Calculated properties

Experiment gives Cs2S (Pnma) a volume of 39.93 Å³/atom (diffraction). When Cs2S (cesium sulfide) (Fm-3m, No. 225) is calculated with PET-OMat-S (machine-learned potential), the atomic volume is 46.5 A^3/atom.